Within r2SCAN meta-GGA, Sc$_{6}$Co$_{16}$Si$_{7}$ (space group Fm$\bar{3}$m) is found to have a volume of 12.7 A^3/atom. Fe$_{6}$O$_{5}$Cl$_{8}$ (space group Cm) was studied in r2SCAN+U, where its volume equals 21.9 A^3/atom. Within r2SCAN+U+rVV10, TlMoCl$_{6}$ (space group R3) is found to have a volume of 26.2 A^3/atom. Within DFT (PBE), EuCo$_{2}$Al$_{9}$ (space group P6/mmm) is found to have a volume of 17.4 A^3/atom. Measurements on it find a volume of 17.40 Å³/atom (293 K, diffraction). Within r2SCAN+U, CuMnF4 (space group I41md) is found to have a volume of 12.5 A^3/atom. BaNi2Pb (space group P4mm) was studied in r2SCAN meta-GGA, where its volume equals 23.1 A^3/atom. Within r2SCAN meta-GGA, LiCu$_{2}$P (space group Cmcm) is found to have a volume of 13.8 A^3/atom. Cu$_{9}$O$_{8}$ (space group P$\bar{1}$) was studied in r2SCAN meta-GGA, where its volume equals 12.0 A^3/atom. monoclinic lithium indium chloride was studied in r2SCAN meta-GGA, where its volume equals 21.3 A^3/atom. Within r2SCAN meta-GGA, Na$_{2}$CaH$_{4}$ (space group Cmmm) is found to have a volume of 14.5 A^3/atom. YHBr (space group R$\bar{3}$m) was studied in r2SCAN+rVV10, where its volume equals 20.2 A^3/atom. Within r2SCAN meta-GGA, W$_{2}$FeB$_{2}$ (space group P4/mbm) is found to have a volume of 10.5 A^3/atom. Within r2SCAN+D4, 1T-rhodium ditelluride is found to have a volume of 24.1 A^3/atom. In the lab, RhTe2 (Pa-3) shows a volume of 22.27 Å³/atom (diffraction). Within PBE+U, Co$_{2}$CrF$_{6}$ (space group P4$_{2}$/mnm) is found to have a volume of 12.9 A^3/atom. Within r2SCAN meta-GGA, Ca$_{3}$Mn$_{2}$P$_{2}$F$_{4}$ (space group I4/mmm) is found to have a volume of 15.5 A^3/atom. PdSbSe (space group P213) was studied in r2SCAN meta-GGA, where its volume equals 21.7 A^3/atom. In experiments on it, the volume is 21.08 Å³/atom (diffraction). Within DFT (PBE), U$_{3}$B$_{16}$ (space group Amm2) is found to have a volume of 10.2 A^3/atom. Within r2SCAN meta-GGA, Be$_{2}$BrF$_{3}$ (space group Ima2) is found to have a volume of 17.3 A^3/atom. Sr2CrOsO6 (space group I4/m) was studied in r2SCAN meta-GGA, where its volume equals 11.9 A^3/atom. GaCrSe$_{3}$ (space group R3m) was studied in r2SCAN+rVV10, where its volume equals 22.5 A^3/atom. Experiment gives GaCrSe3 (Pnma) a volume of 23.41 Å³/atom (diffraction). Li3ScCl6 (space group C2/m) was studied in DFT (PBE), where its volume equals 21.7 A^3/atom. PbSnTa$_{2}$O$_{8}$ (space group Cc) (ISPIN = 1) was studied in r2SCAN+rVV10, where its volume equals 12.9 A^3/atom. uranium oxysulfide (space group P4/nmm) was studied in r2SCAN meta-GGA, where its volume equals 16.7 A^3/atom. In the lab, it shows a volume of 16.43 Å³/atom (100 K, diffraction). Rb$_{2}$CrVCl$_{6}$ (space group I4/m) was studied in r2SCAN+U+rVV10, where its volume equals 24.7 A^3/atom.